Formula; Symmetry; Functional; Computed energy band gap [eV]; measured
Cu2WO4 (copper tungsten oxide); P-1, No. 2; HSE06 hybrid DFT; 2.4; Cu2WO4 (P1): band gap = 1.97 eV (powder, diffuse reflectance)
Cs2GdScSe4 (cesium gadolinium scandium selenide); P-3m1, No. 164; HSE06 hybrid DFT; 2.4; -
La2ZnZrO6 (lanthanum zinc zirconium oxide); R-3, No. 148; HSE06 hybrid DFT; 5.7; -
RbClO3; R3m; HSE06 hybrid DFT; 6.9; -
yttrium orthocobaltite (YCoO3); Pnma, No. 62; GW (G0W0 from r²SCAN); 1.6; -
spinel ZnCr2Se4; -; HSE06 hybrid DFT; 1.2; optical gap = 1.28 eV (spinel, optical measurement)
caesium tetrafluoroaluminate (CsAlF4); I4/mcm, No. 140; r2SCAN meta-GGA; 8.1; -
LiAgGa2Se4 (lithium silver gallium selenide); I-4, No. 82; HSE06 hybrid DFT; 2.3; Li0.5Ag0.5GaSe2 (alloy, I-42d): band gap = 2.2 eV
Nb3MnB7 (niobium manganese boride); Cmcm, No. 63; r2SCAN meta-GGA; 0.0; -
intermetallic PtAgBi; F-43m, No. 216; HSE06 hybrid DFT; 0.0; -
FeTa2S5 (iron tantalum sulfide); Cmcm, No. 63; HSE06 hybrid DFT; 0.0; -
Sr2AgZnF8 (strontium silver zinc fluoride); P-1, No. 2; r2SCAN meta-GGA; 1.3; -